- InAgAu3 in P3m1, trigonal, (11-20)-oriented surface, 9.2 Å thick film: GGA-PBE work function 4.61 eV
- TiZrBa2O6 in Fm-3m, cubic, scandium incorporated on the titanium sublattice, 1 out of 4: GGA-PBE calculated widest gap near the Fermi level 2.309 eV, calculated gap between filled and empty levels 0.000 eV [observed: undoped TiZrBa2O6 (alloy, Pm-3m): band gap 3.3 eV (diffuse reflectance)]
- Cd2SSe in P3m1, trigonal, gold incorporated on the cadmium sublattice (next to 3 S and 1 Se), 1 out of 18: GGA-PBE substitution energy 2.32 eV
- MoSeTe in R3m, rhombohedral: MACE-MPA-0+D3(BJ) (machine-learned potential) bulk modulus 53 GPa
- cobalt monoaluminide in R-3m, rhombohedral, (11-20)-oriented surface, 5.4 Å thick film: GGA-PBE net moment 0.38 μB per atom
- Mg4SnPbP4 in I-42m: r²SCAN (remark: doubtful: the cell and its end members may not have kept one structure) energy of mixing from Mg2PbP2 and Mg2SnP2 in the P-4m2 structure 1.838 meV/atom
- HfTiZr2O8 in Fmm2, P substituting for O (4-fold site), 1 in 16: r²SCAN net spin moment of the cell 1 μB, largest spin moment on one atom 0.357 μB
- LiNiO6I in P312: GGA-PBE (remark: doubtful) static permittivity 15.7
- cadmium tin diphosphide in P3m1, trigonal, (11-20)-oriented surface, 4.2 Å thick film: GGA-PBEsol ionization potential 5.57 eV
- Ni2Pt3PdCo2 in Amm2, orthorhombic: GGA-PBEsol energy of formation -0.05 eV per atom
- Ge13Si in R3m, rhombohedral: r²SCAN lattice constant a 4.000 Å, lattice constant c 68.53 Å
- Co2MoTiSi2 in Pmn21, orthorhombic, (100)-oriented surface, 7.2 Å thick film: revPBE (remark: doubtful: it includes the strain energy of another functional's geometry) surface energy 2.89 J/m²